potassium silver zirconium selenide KAg<sub>3</sub>ZrSe<sub>4</sub> [P-43m, no. 215], uniaxially strained by +0.8% along [110] | HSE06 hybrid DFT | calculated band gap 2.09 eV
Mg2Zn3Al [R-3m], +1.6% biaxial strain in the (0001) plane, other dimensions held | HSE06 hybrid DFT | density of states within about 0.2 eV of the Fermi level 0.276 states/eV per atom | energy relative to the unstrained cell 4.101 meV/atom | mean in-plane stress, positive in tension 2.146 GPa
Cu2CdSiSe2Te2 [Fmm2] | r2SCAN meta-GGA | mean electron mass 0.10 electron masses
Ag8SF6 [R-3] | r2SCAN+rVV10 (remark: doubtful: the gap is so narrow that the bands may be inverted) | hole mass (harmonic mean over directions) 1.193 m_e
ordered TiSi<sub>0.75</sub>Ge<sub>0.25</sub> [Cmmm, no. 65] | r2SCAN+SOC | density of states within about 0.2 eV of the Fermi level 0.506 states/eV per atom
NbWAl [Imma] | HSE06 hybrid DFT | energy of formation -0.13 eV per atom
Ba4Li3AgAs4 [Imm2] | GGA-PBEsol | volume 26.4 Å³ per atom
CdAlSbS [R3m] | PET-OMAD-S (machine-learned potential) (remark: without LO-TO splitting) | top optical phonon 406 cm⁻¹
delta1-molybdenum mononitride, +3.6% shear deformation between [11-20] and [0001] | DFT-LDA | density of states within about 0.2 eV of the Fermi level 0.533 states/eV per atom | mean Fermi velocity 6.215 10⁵ m/s | energy relative to the unstrained cell 4.938 meV/atom | shear stress 4.845 GPa
Ti-Li-Ag compound Ti<sub>4</sub>LiAg [P4/mmm, no. 123] | r2SCAN meta-GGA | resistivity times mean free path, ρλ (along c) 17.97 10⁻¹⁶ Ω m²
Mo2SSeTe2 [R3m] | HSE06 hybrid DFT | calculated smallest direct gap 1.310 eV
Mg2Zn5Te7 [R3m] | PET-OMat-S (machine-learned potential) | bulk modulus 40 GPa
Sn<sub>3</sub>Pb<sub>3</sub>Se<sub>2</sub>Te<sub>4</sub> [C2/m, no. 12], biaxial ε<sub>∥</sub> = +1.5%, (010) plane | SevenNet-0 (machine-learned potential) | volume 33.0 Å³ per atom
sodium titanium chromium telluride Na<sub>2</sub>TiCrTe<sub>4</sub> [P2/m, no. 10] | r2SCAN+rVV10 | spin polarisation near the Fermi level 99.95 % | largest spin moment on one atom 3.430 μB
ordered YGa<sub>1.5</sub>Al<sub>1.5</sub> [Pmmm, no. 47] | HSE06 hybrid DFT | volume 19.1 Å³ per atom
vulcanite copper monotelluride [Pmmn, no. 59] | rVV10 | lowest optical phonon at the zone centre (negative if imaginary) 64.03 cm⁻¹
gallium selenide [Pnnm, no. 58] | PET-OMat-S (machine-learned potential) | volume 27.4 Å³ per atom [experimental value: GaSe (P63/mmc): volume = 24.24 Å³/atom (diffraction)]
SnSr<sub>4</sub>Si<sub>2</sub>GeO<sub>12</sub> [P1, no. 1] | r2SCAN meta-GGA | density 4.362 g/cm³ | mean distance to the nearest neighbour 1.863 Å | lattice constant a 4.276 Å | lattice constant b 5.571 Å | lattice constant c 12.62 Å | mean distance from Ge to its 4 nearest neighbours 1.763 Å
titanium tungsten niobium silicide TiW<sub>2</sub>NbSi<sub>4</sub> [Pmm2, no. 25] | PET-OMat-S (machine-learned potential) (remark: without LO-TO splitting) | top optical phonon 414 cm⁻¹
indium phosphate [Cmmm, no. 65] | r2SCAN meta-GGA (remark: without LO-TO splitting) | top optical phonon 877 cm⁻¹
calcium mercury fluoride Ca<sub>2</sub>HgF<sub>6</sub> [Immm, no. 71], biaxial ε<sub>∥</sub> = +1.2%, (001) plane | r2SCAN meta-GGA | lattice constant a 3.912 Å | lattice constant b 5.552 Å | lattice constant c 11.50 Å | density 5.247 g/cm³ | mean distance to the nearest neighbour 2.360 Å | shortest distance from F to its first shell of neighbours 2.355 Å
L-Mg<sub>2</sub>NF, P = 10 GPa | PET-OMat-S+D3(BJ) (machine-learned potential) | volume 10.0 Å³ per atom [experimental value: Mg2NF (I41/amd) at ambient pressure: volume = 11.00 Å³/atom (diffraction)]
silver rhodium telluride AgRhTe<sub>2</sub> [R-3m, no. 166] | HSE12s (remark: doubtful) | calculated band gap 0.20 eV
WRu2Ni [I4/mmm] | r2SCAN meta-GGA | lowest optical phonon at the zone centre (negative if imaginary) 130.2 cm⁻¹